Calculated properties

r²SCAN predicts that Ni<sub>24</sub>Pt<sub>5</sub> in No. 217 has a calculated band gap with SOC of 0.00 eV.
HSE06 predicts that Bi<sub>25</sub>VO<sub>40</sub> in No. 5 has a calculated band gap with SOC of 2.67 eV.
r2SCAN+rVV10 gives Ba6AlSb2 in P-62m a calculated band gap with SOC of 0.00 eV.
r²SCAN gives Hf3Co2 in C2/m a calculated band gap with SOC of 0.00 eV.
r²SCAN gives MnCuAu2 in I4/mmm a calculated band gap with SOC of 0.00 eV.
r²SCAN gives L21 Ni<sub>2</sub>HfGa a calculated band gap with SOC of 0.00 eV.
r²SCAN gives Ca<sub>2</sub>Au<sub>2</sub>Sn in No. 15 a calculated band gap with SOC of 0.00 eV.
Measurements on PtTe2 (layered 1T, P-3m1) find a band gap of 0.5 eV (monolayer, scanning tunneling spectroscopy). HSE06 predicts that PtTe2 in P63mc has a calculated band gap with SOC of 0.00 eV.